DFT (PBE) gives the beta-tin nitride(0001) surface (P6_3/m) (d_slab = 8.7 Å) a vacuum work function of 5.71 eV.
PBE+D3(BJ) predicts that a sheet of 2H-tantalum disulfide (2 monolayers) has a vacuum work function of 5.95 eV. In the lab, TaS2 (P63/mmc) shows a work function of 5.6 eV.
DFT (PBE) gives the NiCu2(010) surface (Immm) (d_slab = 3.6 Å) a vacuum work function of 4.79 eV.
DFT (PBEsol) predicts that the W2MoN3(11-20) surface (P-6m2) (d_slab = 7.1 Å) has a vacuum work function of 4.56 eV.
DFT (PBEsol) predicts that the LaNiSi(110) surface (I4_1md) (d_slab = 5.8 Å) has a vacuum work function of 3.31 eV.
DFT (PBE) predicts that the MoGeSi(100) surface (Pmn2_1) (d_slab = 5.0 Å) has a vacuum work function of 4.67 eV.
DFT (PBE) predicts that the rock salt hafnium carbide(110) surface (Fm-3m) (d_slab = 9.8 Å) has a vacuum work function of 3.51 eV. Measurements on HfC (Fm-3m) find a work function of 3.4 eV.
r2SCAN meta-GGA predicts that a sheet of VCr2SeSTe4 (remark: doubtful) has a vacuum work function of 4.91 eV.
DFT (PBEsol) gives a sheet of HfSnS3Se (remark: doubtful) a vacuum work function of 6.08 eV.
r2SCAN meta-GGA gives a (100) film of NbWO4 (t_film ≈ 10 Å, surface ∥ parent {110}_tet) a vacuum work function of 4.72 eV.
DFT (PBEsol) predicts that the Na2CoGaO4(010) surface (C2/m) (d_slab = 4.4 Å) has a vacuum work function of 3.35 eV.
DFT (PBE) predicts that the MgPb(001) surface (C2/m) (d_slab = 21.4 Å) has a vacuum work function of 3.91 eV.
DFT (PBE) predicts that the (100) surface of SnMgO2 (P4/nmm) (4.7 Å film) has a vacuum work function of 4.42 eV.
DFT (PBEsol) predicts that the (11-20) surface of Re3N (P-6m2) (7.0 Å film) has a vacuum work function of 4.82 eV.
DFT (PBE) gives the Ni2GeSi(010) surface (P2_1/m) (d_slab = 6.8 Å) a vacuum work function of 4.68 eV.
PBEsol+SOC gives the (0001) surface of rhombohedral Sb (R-3m) (11.0 Å film) (remark: doubtful: the k-mesh, or the interpolation on it, may be too coarse) a vacuum work function of 4.41 eV. Experimentally, Sb (R-3m) has a work function of 4.55 eV (polycrystal, preferred literature value).